Relaxed structures from a DFT study of Rh on Al's site in AlP (F-43m)

They can include metastable forms and reference structures, such as a clean host or a free molecule. Learned potentials proposed many of the starting structures, and made any amorphous part.

A periodic cell (Al63P64Rh, charge -1, atomic moments summing to 1.9 μB), relaxed in r2SCAN:
128
Lattice="-10.9567 0 10.9567 0 10.9567 10.9567 -10.9567 10.9567 0" pbc="T T T"
Rh 0 -0.001 0
P -4.109 4.11 4.108
P -6.849 6.851 4.108
P -9.588 9.588 4.103
P -12.328 12.327 4.104
Al -5.479 5.481 5.478
Al -8.224 8.224 5.474
Al -10.957 10.956 5.466
Al -13.691 13.692 5.474
P -6.848 4.11 6.848
P -9.588 6.847 6.846
P -4.108 6.851 6.848
P -12.327 9.588 6.845
P -6.846 9.588 6.846
P -15.067 12.327 6.846
P -9.589 12.326 6.846
P -12.326 15.069 6.846
Al -8.223 5.475 8.222
Al -10.959 8.215 8.216
Al -5.474 8.224 8.223
Al -13.698 10.955 8.215
Al -8.215 10.958 8.215
Al -16.439 13.692 8.222
Al -10.955 13.698 8.215
Al -13.691 16.441 8.222
P -9.586 4.104 9.586
P -12.325 6.845 9.588
P -6.846 6.848 9.588
P -15.068 9.588 9.587
P -9.587 9.587 9.586
P -4.103 9.587 9.588
P -17.809 12.327 9.585
P -12.327 12.328 9.586
P -6.845 12.326 9.589
P -15.068 15.069 9.587
P -9.588 15.069 9.587
P -12.327 17.81 9.587
Al -10.957 5.465 10.957
Al -13.698 8.215 10.954
Al -8.216 8.215 10.959
Al -16.447 10.956 10.956
Al -10.957 10.957 10.957
Al -5.466 10.956 10.958
Al -19.195 13.673 10.971
Al -13.699 13.698 10.958
Al -8.215 13.698 10.955
Al -16.436 16.434 10.964
Al -10.957 16.446 10.957
Al -13.676 19.192 10.973
P -12.327 4.104 12.328
P -15.067 6.848 12.325
P -9.588 6.845 12.325
P -17.81 9.588 12.326
P -12.327 9.587 12.327
P -6.846 9.588 12.326
P -20.558 12.311 12.313
P -15.068 12.326 12.325
P -9.586 12.328 12.327
P -4.105 12.327 12.329
P -17.807 15.063 12.322
P -12.326 15.069 12.326
P -6.846 15.069 12.326
P -15.065 17.805 12.325
P -9.587 17.811 12.326
P -12.314 20.556 12.314
Al -13.691 5.475 13.691
Al -16.44 8.224 13.69
Al -10.954 8.215 13.698
Al -19.194 10.973 13.676
Al -13.698 10.958 13.698
Al -8.215 10.955 13.698
Al -21.899 13.674 13.675
Al -16.442 13.694 13.697
Al -10.958 13.698 13.699
Al -5.474 13.692 13.691
Al -19.174 16.427 13.696
Al -13.698 16.438 13.699
Al -8.223 16.441 13.691
Al -16.432 19.171 13.697
Al -10.973 19.192 13.677
Al -13.676 21.898 13.676
P -12.325 6.847 15.067
P -15.067 9.588 15.067
P -9.587 9.588 15.068
P -17.806 12.323 15.064
P -12.325 12.326 15.068
P -6.846 12.327 15.067
P -20.548 15.063 15.063
P -15.065 15.061 15.067
P -9.587 15.069 15.067
P -17.805 17.801 15.065
P -12.325 17.805 15.065
P -15.065 20.545 15.065
Al -13.69 8.224 16.44
Al -16.435 10.966 16.435
Al -10.956 10.956 16.448
Al -19.173 13.694 16.428
Al -13.696 13.694 16.444
Al -8.222 13.692 16.44
Al -21.905 16.434 16.435
Al -16.435 16.431 16.436
Al -10.965 16.434 16.436
Al -19.173 19.17 16.439
Al -13.697 19.17 16.432
Al -16.435 21.907 16.435
P -12.326 9.587 17.81
P -15.063 12.322 17.807
P -9.585 12.327 17.809
P -17.804 15.061 17.805
P -12.321 15.062 17.808
P -20.545 17.805 17.805
P -15.064 17.801 17.806
P -17.805 20.545 17.806
Al -13.675 10.972 19.195
Al -16.427 13.694 19.175
Al -10.971 13.673 19.196
Al -19.171 16.437 19.172
Al -13.695 16.426 19.175
Al -21.897 19.192 19.194
Al -16.438 19.17 19.173
Al -19.194 21.898 19.194
P -15.062 15.062 20.549
P -17.805 17.805 20.545
P -12.312 12.311 20.558
P -20.556 20.555 20.556
Al -13.674 13.673 21.9
Al -16.434 16.434 21.906
Al -19.193 19.192 21.897

A periodic cell (Al63P64Rh, charge +1, atomic moments summing to 0.6 μB), relaxed in r2SCAN:
128
Lattice="-10.9567 0 10.9567 0 10.9567 10.9567 -10.9567 10.9567 0" pbc="T T T"
Al -5.481 5.481 0.009
Al -8.218 8.238 0.04
Al -2.732 0.047 2.732
Al -5.485 2.745 2.74
Al -8.212 5.476 2.744
Al -2.733 5.461 2.734
Al -10.918 8.237 2.741
Al -5.462 8.201 2.746
Al -10.97 13.674 2.743
Al -8.171 10.924 2.787
P -4.107 4.104 4.107
P -6.844 6.844 4.112
P -9.575 9.586 4.134
P -12.319 12.323 4.129
Al -5.478 0.024 5.477
Al -8.215 2.745 5.47
Al -2.741 2.745 5.487
Al -10.949 5.481 5.474
Al -5.477 5.471 5.479
Al -0.01 5.48 5.481
Al -13.691 8.223 5.482
Al -8.21 8.201 5.495
Al -2.744 8.202 5.463
Al -5.479 10.944 5.477
Al -10.949 10.953 5.501
Al -8.213 13.697 5.486
P -6.849 4.104 6.849
P -4.11 6.845 6.845
P -9.588 6.839 6.859
P -12.325 9.584 6.854
P -6.851 9.585 6.853
P -15.058 12.326 6.855
P -9.582 12.334 6.854
P -12.325 15.066 6.853
Al -8.226 0.048 8.223
Al -5.47 2.745 8.215
Al -13.696 5.479 8.216
Al -8.222 5.461 8.222
Al -2.742 5.478 8.213
Al -16.432 8.224 8.222
Al -10.955 8.213 8.224
Al -5.491 8.203 8.212
Al -0.039 8.243 8.219
Al -2.785 10.931 8.168
Al -13.688 10.956 8.225
Al -8.221 10.954 8.221
Al -10.954 13.699 8.224
Al -5.487 13.697 8.211
P -9.598 4.086 9.595
P -12.326 6.841 9.586
P -6.859 6.84 9.587
P -15.059 9.584 9.588
P -9.59 9.587 9.588
P -4.13 9.591 9.575
P -17.786 12.323 9.593
P -12.324 12.332 9.588
P -6.855 12.334 9.582
P -15.06 15.066 9.588
P -9.585 15.078 9.585
P -12.325 17.807 9.586
Al -5.475 5.48 10.946
Al -2.733 8.243 10.916
Al -5.5 10.955 10.949
Al -19.174 13.672 10.942
Rh -10.96 0.071 10.953
Al -10.957 5.475 10.955
Al -13.689 8.214 10.958
Al -8.225 8.214 10.954
Al -16.413 10.953 10.964
Al -10.957 10.959 10.956
Al -13.689 13.699 10.958
Al -8.223 13.7 10.955
Al -2.745 13.678 10.963
Al -10.955 16.435 10.958
P -12.317 4.086 12.315
P -15.054 6.84 12.326
P -9.588 6.841 12.324
P -17.78 9.587 12.339
P -12.324 9.587 12.323
P -6.854 9.584 12.323
P -20.528 12.232 12.346
P -15.06 12.334 12.33
P -9.589 12.332 12.323
P -4.125 12.324 12.317
P -17.811 15.055 12.328
P -12.328 15.077 12.327
P -6.852 15.066 12.325
P -15.051 17.829 12.321
P -9.585 17.805 12.329
P -12.255 20.612 12.267
Al -8.219 5.479 13.693
Al -10.958 8.215 13.687
Al -5.483 8.224 13.69
Al -13.692 10.954 13.691
Al -8.225 10.957 13.687
Al -16.427 13.696 13.7
Al -10.958 13.7 13.689
Al -13.691 16.447 13.692
P -12.325 6.84 15.053
P -15.06 9.585 15.061
P -9.589 9.585 15.057
P -17.79 12.336 15.08
P -12.331 12.334 15.057
P -6.855 12.326 15.057
P -20.54 15.057 15.06
P -15.065 15.082 15.063
P -9.588 15.066 15.06
P -17.808 17.812 15.062
P -12.322 17.827 15.053
P -15.052 20.549 15.052
Al -8.223 8.225 16.43
Al -10.963 10.955 16.412
Al -13.701 13.697 16.426
Al -16.436 16.446 16.433
P -12.338 9.59 17.78
P -15.083 12.337 17.786
P -9.595 12.325 17.785
P -17.807 15.083 17.805
P -12.331 15.061 17.804
P -20.548 17.829 17.817
P -15.065 17.811 17.805
P -17.818 20.55 17.817
Al -10.95 13.679 19.165
Al -19.178 16.448 19.178
P -12.349 12.251 20.516
P -15.064 15.06 20.538
P -17.817 17.828 20.548
P -20.605 20.612 20.612

A periodic cell (Al26P27Rh, charge +2), relaxed in HSE06:
54
Lattice="-8.2175 0 8.2175 0 8.2175 8.2175 -8.2175 8.2175 0" pbc="T T T"
Al -2.738 2.746 0.067
Al -5.448 5.458 0.057
Al -5.478 2.753 2.744
Al -0.062 2.75 2.74
Al -2.748 5.487 2.749
Al -5.471 8.189 2.748
Al -2.763 0.074 2.76
Al -8.166 5.457 2.766
P -4.107 4.116 4.108
P -6.851 6.862 4.116
P -9.583 9.592 4.126
Al -5.455 0.073 5.456
Al -8.156 2.745 5.481
Al -2.741 2.751 5.475
Al -10.94 5.478 5.495
Al -5.47 5.485 5.466
Al -0.056 5.461 5.452
Al -8.216 8.219 5.495
Al -2.742 8.187 5.477
Al -5.482 10.938 5.484
P -6.85 4.141 6.845
P -9.584 6.853 6.848
P -4.122 6.863 6.846
P -6.849 9.591 6.85
P -12.305 9.591 6.852
P -9.582 12.319 6.852
Al -5.476 2.752 8.148
Al -8.218 5.498 8.219
Al -2.767 5.46 8.155
Al -10.938 8.217 8.219
Al -5.495 8.219 8.217
Al -8.217 10.942 8.219
Rh -8.212 16.374 8.223
P -15.139 9.533 9.507
P -9.588 4.138 9.589
P -12.317 6.865 9.588
P -6.848 6.853 9.586
P -9.586 9.591 9.586
P -4.131 9.594 9.585
P -12.332 12.315 9.595
P -6.853 12.322 9.582
P -9.563 15.104 9.558
Al -5.494 5.481 10.942
Al -8.218 8.218 10.94
Al -10.948 10.94 10.954
P -9.586 6.864 12.317
P -12.323 9.592 12.328
P -6.853 9.592 12.308
P -15.058 12.316 12.321
P -9.592 12.314 12.337
P -12.325 15.049 12.327
P -12.316 12.312 15.06
P -15.09 15.104 15.093
P -9.505 9.523 15.151

A periodic cell (Al26P27Rh), relaxed in HSE06 with forces of up to 0.11 eV/Å left:
54
Lattice="-8.2175 0 8.2175 0 8.2175 8.2175 -8.2175 8.2175 0" pbc="T T T"
Al -2.71 0.042 2.712
Al -2.714 5.413 2.718
Al -8.205 5.538 2.713
Al -8.172 10.899 2.741
Al -5.385 8.159 2.836
P -4.108 4.087 4.11
P -6.831 6.825 4.147
P -9.57 9.587 4.126
Al -2.824 8.171 5.389
Al -5.508 0.041 5.505
Al -5.498 5.413 5.505
Al -10.96 5.482 5.476
Al -8.207 8.203 5.496
Al -10.946 10.954 5.489
P -4.139 6.83 6.832
P -9.586 12.351 6.848
P -6.866 4.03 6.864
P -9.578 6.83 6.859
P -12.312 9.587 6.864
P -6.851 9.601 6.853
Rh -8.219 0.251 8.218
Al -8.217 5.431 8.218
Al -13.727 5.541 8.229
Al -2.704 5.545 8.205
Al -10.943 8.203 8.228
Al -5.49 8.205 8.21
Al -2.737 10.903 8.166
Al -8.215 10.978 8.219
Al -13.701 10.896 8.263
P -9.463 15.206 9.478
P -9.569 4.03 9.57
P -12.292 6.825 9.604
P -6.857 6.831 9.577
P -9.583 9.601 9.582
P -4.121 9.59 9.569
P -12.311 12.354 9.574
P -6.846 12.352 9.589
P -14.965 9.417 9.698
Al -8.225 8.205 10.941
Al -10.947 10.979 10.949
Al -5.487 10.954 10.947
Al -5.475 5.483 10.959
P -9.601 6.829 12.292
P -12.327 9.641 12.327
P -6.865 9.59 12.311
P -15.076 12.356 12.341
P -9.58 12.36 12.308
P -12.326 15.094 12.326
Al -8.229 5.542 13.727
Al -8.269 10.907 13.689
Al -13.704 10.98 13.706
P -9.69 9.448 14.95
P -12.343 12.358 15.077
P -15.182 15.208 15.184

A periodic cell (Al26P27Rh, charge -1, net moment 3 μB), relaxed in HSE06:
54
Lattice="-8.2175 0 8.2175 0 8.2175 8.2175 -8.2175 8.2175 0" pbc="T T T"
Al -5.48 2.744 2.738
P -4.109 4.12 4.108
P -6.849 6.853 4.103
P -9.591 9.594 4.107
Al -2.738 2.744 5.479
Al -5.481 5.488 5.48
Al -8.217 8.219 5.471
P -6.845 4.112 6.845
P -9.587 6.852 6.848
P -4.104 6.852 6.848
P -12.327 9.594 6.843
P -6.848 9.593 6.848
P -9.588 12.336 6.846
Al -8.217 5.471 8.218
Al -10.963 8.219 8.218
Al -5.471 8.219 8.218
Al -13.714 10.939 8.231
Al -8.218 10.966 8.218
Al -10.947 13.706 8.233
Rh -8.215 16.424 8.219
P -9.589 4.111 9.59
P -12.331 6.853 9.586
P -6.848 6.852 9.587
P -15.077 9.572 9.575
P -9.587 9.593 9.588
P -4.108 9.594 9.591
P -12.331 12.324 9.585
P -6.848 12.336 9.588
P -9.58 15.069 9.582
Al -13.708 8.24 10.944
Al -16.42 10.939 10.939
Al -8.235 13.705 10.949
Al -10.944 16.424 10.945
Al -10.954 5.488 10.954
Al -8.217 8.218 10.965
Al -10.962 10.959 10.965
Al -13.695 13.688 10.958
P -9.586 6.853 12.332
P -12.324 9.587 12.328
P -6.844 9.594 12.328
P -15.066 12.324 12.321
P -9.584 12.322 12.333
P -12.326 15.065 12.327
Al -10.94 8.24 13.713
Al -8.232 10.937 13.716
Al -13.687 10.958 13.69
Al -16.418 13.706 13.705
Al -10.957 13.686 13.696
Al -13.707 16.424 13.708
P -9.571 9.57 15.082
P -12.319 12.322 15.069
P -15.07 15.069 15.072
Al -10.936 10.937 16.422
Al -13.704 13.705 16.419

A periodic cell (Al26P27Rh, charge -2, net moment 2 μB), relaxed in HSE06:
54
Lattice="-8.2175 0 8.2175 0 8.2175 8.2175 -8.2175 8.2175 0" pbc="T T T"
P -4.108 4.098 4.11
P -6.847 6.836 4.114
P -9.587 9.585 4.101
Al -5.491 5.459 5.495
Al -8.215 8.212 5.473
Al -10.944 10.948 5.491
P -4.111 6.837 6.849
P -12.335 9.587 6.848
P -6.845 9.596 6.848
P -9.588 12.352 6.849
P -6.849 4.065 6.851
P -9.584 6.837 6.852
Rh -8.229 0.185 8.208
Al -8.216 5.439 8.218
Al -10.965 8.211 8.219
Al -5.469 8.212 8.219
Al -8.215 10.979 8.219
Al -13.72 10.903 8.278
Al -10.909 13.752 8.265
P -9.504 15.143 9.52
P -9.583 4.065 9.586
P -12.322 6.835 9.589
P -6.85 6.836 9.585
P -15.014 9.521 9.644
P -9.589 9.596 9.588
P -4.098 9.587 9.589
P -12.32 12.339 9.57
P -6.845 12.353 9.588
Al -10.94 5.459 10.944
Al -16.376 10.904 10.936
Al -5.489 10.948 10.946
Al -8.26 13.747 10.917
Al -10.912 16.392 10.915
Al -13.681 8.223 10.973
Al -8.217 8.213 10.964
Al -10.966 10.972 10.969
Al -13.684 13.681 10.967
P -9.584 6.837 12.322
P -12.327 9.59 12.326
P -6.846 9.585 12.335
P -15.08 12.34 12.332
P -9.574 12.341 12.32
P -12.326 15.084 12.326
Al -10.97 8.225 13.68
Al -8.274 10.911 13.712
Al -13.684 10.972 13.686
Al -16.389 13.75 13.742
Al -10.967 13.681 13.687
Al -13.738 16.392 13.74
P -9.652 9.549 14.994
P -12.333 12.34 15.082
P -15.139 15.143 15.143
Al -10.936 10.91 16.377
Al -13.738 13.75 16.391

A periodic cell (Al26P27Rh, charge +1, net moment 1 μB), relaxed in HSE06 with forces of up to 0.12 eV/Å left:
54
Lattice="-8.2175 0 8.2175 0 8.2175 8.2175 -8.2175 8.2175 0" pbc="T T T"
Al -5.469 5.494 0.038
Al -2.74 0.059 2.741
Al -5.481 2.749 2.737
Al -2.727 5.448 2.731
Al -8.227 10.937 2.746
Al -8.183 5.493 2.75
Al -5.435 8.182 2.783
P -4.107 4.106 4.109
P -6.835 6.846 4.134
P -9.578 9.59 4.131
Al -2.776 8.193 5.44
Al -5.476 0.059 5.476
Al -2.733 2.75 5.483
Al -5.485 5.447 5.49
Al -10.948 5.483 5.486
Al -0.034 5.498 5.472
Al -8.21 8.211 5.496
Al -5.482 10.957 5.485
P -4.131 6.851 6.836
P -6.86 4.08 6.857
P -9.58 6.843 6.854
P -12.303 9.589 6.855
P -6.851 9.598 6.851
P -9.582 12.339 6.851
Rh -8.217 0.052 8.218
Al -8.217 5.464 8.218
Al -2.743 5.498 8.179
Al -10.938 8.211 8.225
Al -5.494 8.213 8.212
Al -13.691 10.935 8.203
Al -2.745 10.938 8.224
Al -8.215 10.962 8.22
P -9.53 15.128 9.541
P -9.576 4.08 9.576
P -12.3 6.847 9.6
P -6.854 6.844 9.58
P -15.047 9.49 9.608
P -9.583 9.598 9.584
P -4.128 9.591 9.578
P -12.321 12.335 9.588
P -6.85 12.339 9.587
Al -5.486 5.485 10.949
Al -8.222 8.212 10.941
Al -10.949 10.956 10.953
P -9.598 6.85 12.304
P -12.327 9.611 12.326
P -6.857 9.592 12.306
P -15.062 12.336 12.332
P -9.59 12.338 12.32
P -12.326 15.07 12.327
Al -8.215 10.939 13.688
P -9.607 9.509 15.043
P -12.332 12.337 15.064
P -15.112 15.128 15.123

A periodic cell (Al26P27Rh, charge -4), relaxed in HSE06:
54
Lattice="-8.2175 0 8.2175 0 8.2175 8.2175 -8.2175 8.2175 0" pbc="T T T"
P -4.106 4.119 4.114
P -6.84 6.852 4.094
P -9.583 9.6 4.101
Al -5.486 5.497 5.505
Al -8.206 8.221 5.461
Al -10.937 10.961 5.498
P -12.338 9.6 6.85
P -6.834 9.609 6.846
P -6.836 4.088 6.852
P -9.582 6.853 6.854
P -4.079 6.855 6.861
P -9.58 12.365 6.856
Rh -8.212 0.068 8.223
Al -8.21 5.451 8.224
Al -10.975 8.223 8.228
Al -5.448 8.227 8.223
Al -8.207 10.994 8.228
Al -13.749 10.895 8.305
Al -10.891 13.759 8.302
P -9.511 15.128 9.536
P -9.581 4.089 9.598
P -12.34 6.851 9.594
P -6.842 6.855 9.593
P -15.09 9.528 9.566
P -9.589 9.609 9.601
P -4.077 9.597 9.599
P -12.33 12.342 9.574
P -6.838 12.37 9.597
Al -13.733 8.296 10.919
Al -16.349 10.895 10.906
Al -5.485 10.954 10.948
Al -8.285 13.759 10.912
Al -10.886 16.373 10.909
Al -10.931 5.495 10.95
Al -8.212 8.226 10.987
Al -10.974 10.986 10.993
Al -13.677 13.684 10.978
P -12.318 9.578 12.334
P -15.078 12.341 12.323
P -9.558 12.338 12.345
P -12.321 15.094 12.331
P -9.576 6.856 12.355
P -6.837 9.599 12.353
Al -13.66 10.986 13.679
Al -10.963 13.681 13.688
Al -10.901 8.299 13.752
Al -8.291 10.893 13.766
Al -16.353 13.759 13.759
Al -13.748 16.373 13.761
P -9.544 9.528 15.106
P -12.306 12.339 15.096
P -15.121 15.128 15.137
Al -10.884 10.894 16.362
Al -13.743 13.758 16.366

A periodic cell (Al26P27Rh, charge -3, net moment 1 μB), relaxed in HSE06:
54
Lattice="-8.2175 0 8.2175 0 8.2175 8.2175 -8.2175 8.2175 0" pbc="T T T"
P -4.106 4.104 4.105
P -6.843 6.839 4.086
P -9.58 9.59 4.08
Al -8.209 8.213 5.449
Al -5.483 5.483 5.488
Al -10.95 10.933 5.481
P -6.843 4.093 6.846
P -4.079 6.839 6.845
P -9.584 6.854 6.846
P -12.355 9.588 6.846
P -6.838 9.586 6.84
P -9.589 12.33 6.839
Rh -8.214 0.09 8.212
Al -8.213 5.458 8.216
Al -10.982 8.213 8.218
Al -5.442 8.214 8.211
Al -8.212 10.968 8.215
Al -13.744 10.917 8.289
Al -10.898 13.727 8.27
P -9.487 15.087 9.5
P -9.583 4.093 9.585
P -12.346 6.839 9.584
P -6.841 6.856 9.583
P -15.067 9.554 9.59
P -9.588 9.586 9.588
P -4.07 9.588 9.582
P -12.325 12.334 9.573
P -6.838 12.331 9.589
Al -10.943 5.482 10.942
Al -13.727 8.267 10.922
Al -16.359 10.921 10.909
Al -5.478 10.932 10.947
Al -8.265 13.725 10.907
Al -10.877 16.366 10.886
Al -8.216 8.214 10.98
Al -10.97 10.966 10.975
Al -13.679 13.685 10.965
P -9.583 6.839 12.341
P -12.32 9.569 12.325
P -6.845 9.589 12.35
P -15.068 12.335 12.319
P -9.573 12.333 12.327
P -12.321 15.094 12.323
Al -10.912 8.268 13.727
Al -8.285 10.92 13.74
Al -13.669 10.967 13.675
Al -16.379 13.724 13.739
Al -10.963 13.681 13.682
Al -13.765 16.365 13.762
P -9.574 9.556 15.061
P -12.318 12.334 15.075
P -15.156 15.085 15.147
Al -10.897 10.918 16.357
Al -13.745 13.727 16.377

A periodic cell (Al26P27Rh, net moment 2 μB), relaxed in HSE06:
54
Lattice="-8.2175 0 8.2175 0 8.2175 8.2175 -8.2175 8.2175 0" pbc="T T T"
Al -5.483 5.468 0.025
Al -2.693 0.011 2.696
Al -8.19 5.464 2.742
Al -2.743 5.481 2.741
P -4.11 4.103 4.108
P -6.842 6.855 4.107
P -9.578 9.591 4.098
Al -5.524 0.01 5.521
Al -8.226 2.745 5.493
Al -10.956 5.486 5.48
Al -5.475 5.481 5.476
Al -0.029 5.464 5.476
Al -8.215 8.217 5.475
Al -10.965 10.938 5.472
P -6.847 4.121 6.846
P -9.588 6.858 6.849
P -4.104 6.856 6.841
P -6.84 9.587 6.843
P -9.592 12.3 6.843
P -12.342 9.591 6.857
Rh -8.211 0.01 8.223
Al -10.935 2.742 8.208
Al -5.496 2.745 8.225
Al -8.217 5.484 8.218
Al -2.733 5.47 8.19
Al -10.965 8.217 8.22
Al -5.47 8.217 8.216
Al -8.217 10.939 8.218
P -9.502 15.044 9.513
P -9.589 4.122 9.588
P -12.333 6.855 9.592
P -6.846 6.858 9.587
P -15.079 9.579 9.586
P -9.595 9.587 9.592
P -4.093 9.592 9.578
P -12.324 12.338 9.588
P -6.843 12.302 9.592
Al -8.212 2.749 10.946
Al -5.476 5.488 10.957
Al -13.702 8.235 10.953
Al -8.219 8.217 10.961
Al -5.472 10.938 10.962
Al -10.961 10.958 10.964
P -9.594 6.855 12.327
P -12.324 9.59 12.328
P -6.857 9.592 12.338
P -15.06 12.339 12.327
P -9.59 12.338 12.327
P -12.325 15.092 12.327
Al -10.945 8.236 13.704
Al -13.688 10.959 13.692
P -9.567 9.573 15.075
P -12.326 12.337 15.066
P -15.15 15.042 15.139

A periodic cell (Al26P27Rh, charge -1, net moment 1 μB), relaxed in HSE06:
54
Lattice="-8.2175 0 8.2175 0 8.2175 8.2175 -8.2175 8.2175 0" pbc="T T T"
Al -8.206 5.502 2.719
Al -2.731 5.451 2.729
Al -10.885 8.21 2.676
Al -5.456 8.216 2.771
P -4.108 4.085 4.11
P -6.834 6.836 4.127
P -9.575 9.588 4.102
Al -5.48 5.451 5.496
Al -0.004 5.506 5.507
Al -8.211 8.21 5.478
Al -10.956 10.932 5.486
P -9.588 6.844 6.85
P -4.109 6.844 6.843
P -6.835 9.593 6.84
P -9.589 12.317 6.846
P -6.853 4.077 6.854
P -12.345 9.586 6.862
Rh -8.234 0.154 8.205
Al -8.217 5.456 8.218
Al -10.964 8.21 8.223
Al -5.47 8.211 8.216
Al -8.215 10.949 8.219
Al -10.912 13.732 8.217
Al -5.515 13.726 8.222
Al -13.724 10.924 8.272
P -9.439 15.107 9.479
P -9.579 4.078 9.583
P -12.321 6.839 9.598
P -6.847 6.842 9.586
P -9.598 9.593 9.596
P -4.087 9.588 9.572
P -6.842 12.315 9.593
P -12.314 12.353 9.574
P -15.023 9.514 9.652
Al -16.385 10.93 10.944
Al -8.22 8.212 10.959
Al -5.476 10.929 10.952
Al -10.966 10.975 10.967
Al -13.681 13.7 10.966
P -9.594 6.838 12.312
P -12.328 9.6 12.325
P -6.86 9.589 12.337
P -15.071 12.355 12.335
P -9.583 12.358 12.313
P -12.325 15.112 12.327
Al -10.978 8.221 13.664
Al -8.269 10.941 13.703
Al -13.684 10.977 13.687
Al -10.969 13.7 13.688
Al -13.767 16.426 13.761
P -9.653 9.555 14.981
P -12.34 12.357 15.076
P -15.197 15.105 15.191
Al -10.935 10.937 16.379

A periodic cell (Al26P27Rh, charge +2), relaxed in DD-RSH-CAM:
54
Lattice="-8.2175 0 8.2175 0 8.2175 8.2175 -8.2175 8.2175 0" pbc="T T T"
Al -2.735 2.743 0.067
Al -5.45 5.46 0.058
Al -0.062 2.748 2.738
Al -5.478 2.753 2.744
Al -2.748 5.487 2.749
Al -5.474 8.19 2.745
Al -2.762 0.076 2.759
Al -8.166 5.459 2.765
P -4.107 4.116 4.108
P -6.85 6.863 4.116
P -9.582 9.593 4.126
Al -5.456 0.075 5.457
Al -8.157 2.743 5.484
Al -2.741 2.751 5.475
Al -10.94 5.478 5.495
Al -5.47 5.485 5.466
Al -0.057 5.463 5.454
Al -8.216 8.219 5.495
Al -2.739 8.188 5.48
Al -5.482 10.938 5.484
P -6.85 4.141 6.845
P -9.584 6.853 6.848
P -4.122 6.864 6.846
P -6.849 9.591 6.85
P -12.304 9.592 6.853
P -9.582 12.319 6.852
Al -5.478 2.75 8.148
Al -8.218 5.497 8.219
Al -2.766 5.462 8.155
Al -10.938 8.217 8.219
Al -5.495 8.219 8.217
Al -8.217 10.942 8.219
Rh -8.211 16.37 8.224
P -15.145 9.528 9.502
P -9.588 4.139 9.589
P -12.317 6.865 9.588
P -6.849 6.854 9.586
P -9.586 9.591 9.586
P -4.132 9.595 9.584
P -12.332 12.315 9.594
P -6.853 12.322 9.582
P -9.562 15.107 9.556
Al -5.494 5.48 10.942
Al -8.218 8.218 10.94
Al -10.948 10.94 10.955
P -9.587 6.865 12.317
P -12.323 9.59 12.328
P -6.854 9.593 12.308
P -15.059 12.316 12.321
P -9.591 12.314 12.337
P -12.325 15.049 12.327
P -12.316 12.312 15.061
P -15.092 15.107 15.095
P -9.498 9.518 15.158

A periodic cell (Al26P27Rh), relaxed in DD-RSH-CAM:
54
Lattice="-8.2175 0 8.2175 0 8.2175 8.2175 -8.2175 8.2175 0" pbc="T T T"
Al -2.709 0.044 2.711
Al -2.708 5.4 2.712
Al -8.199 5.542 2.713
Al -5.387 8.16 2.834
Al -8.171 10.9 2.753
P -4.107 4.089 4.11
P -9.574 9.586 4.132
P -6.824 6.824 4.153
Al -2.822 8.173 5.392
Al -5.509 0.044 5.506
Al -5.503 5.4 5.511
Al -10.96 5.487 5.476
Al -8.206 8.202 5.496
Al -10.947 10.958 5.49
Al -5.486 10.975 5.488
P -4.146 6.83 6.825
P -9.584 12.349 6.849
P -6.874 4.019 6.871
P -9.577 6.832 6.859
P -12.306 9.585 6.861
P -6.851 9.599 6.853
Rh -8.215 0.251 8.22
Al -8.216 5.432 8.218
Al -13.726 5.542 8.238
Al -2.706 5.544 8.196
Al -10.942 8.202 8.229
Al -5.491 8.204 8.209
Al -2.75 10.904 8.165
Al -8.216 10.973 8.219
Al -13.689 10.897 8.263
P -9.464 15.205 9.473
P -9.562 4.018 9.563
P -12.285 6.825 9.611
P -6.857 6.834 9.576
P -9.583 9.599 9.583
P -4.126 9.588 9.572
P -6.849 12.35 9.588
P -12.307 12.361 9.581
P -14.966 9.425 9.696
Al -8.226 8.204 10.942
Al -10.947 10.975 10.949
Al -5.486 10.959 10.947
Al -5.475 5.487 10.959
P -9.61 6.83 12.286
P -12.327 9.637 12.326
P -6.862 9.59 12.305
P -15.07 12.362 12.347
P -9.584 12.366 12.302
P -12.327 15.095 12.326
Al -8.237 5.544 13.725
Al -8.271 10.906 13.679
P -9.688 9.453 14.955
P -12.35 12.365 15.07
P -15.183 15.205 15.186

A periodic cell (Al26P27Rh, charge -1, net moment 3 μB), relaxed in DD-RSH-CAM:
54
Lattice="-8.2175 0 8.2175 0 8.2175 8.2175 -8.2175 8.2175 0" pbc="T T T"
P -4.109 4.117 4.108
P -6.846 6.855 4.102
P -9.588 9.596 4.103
Al -5.483 5.486 5.483
Al -8.218 8.218 5.471
Al -10.954 10.957 5.481
P -6.847 4.106 6.846
P -9.588 6.849 6.847
P -4.102 6.855 6.846
P -12.332 9.595 6.846
P -6.846 9.592 6.846
P -9.588 12.337 6.846
Al -8.217 5.469 8.218
Al -10.964 8.218 8.217
Al -5.471 8.218 8.219
Al -13.713 10.941 8.239
Al -8.217 10.964 8.218
Al -10.947 13.708 8.236
Rh -8.214 16.412 8.221
P -9.588 4.106 9.588
P -6.847 6.849 9.589
P -12.333 6.854 9.589
P -15.074 9.582 9.579
P -9.588 9.592 9.589
P -4.103 9.595 9.588
P -12.327 12.326 9.582
P -6.847 12.338 9.588
P -9.592 15.063 9.594
Al -13.711 8.248 10.941
Al -16.412 10.941 10.94
Al -8.237 13.707 10.949
Al -10.946 16.421 10.947
Al -10.952 5.485 10.953
Al -8.216 8.219 10.965
Al -10.963 10.959 10.967
Al -5.481 10.956 10.954
Al -13.692 13.686 10.961
P -9.588 6.855 12.333
P -12.325 9.581 12.328
P -6.847 9.595 12.333
P -15.071 12.326 12.325
P -9.58 12.325 12.329
P -12.326 15.069 12.327
Al -10.937 8.248 13.715
Al -8.242 10.939 13.716
Al -13.686 10.959 13.689
Al -16.416 13.708 13.705
Al -10.959 13.685 13.693
Al -13.705 16.421 13.706
P -9.574 9.579 15.078
P -12.323 12.325 15.073
P -15.059 15.063 15.06
Al -10.936 10.939 16.412
Al -13.704 13.707 16.416
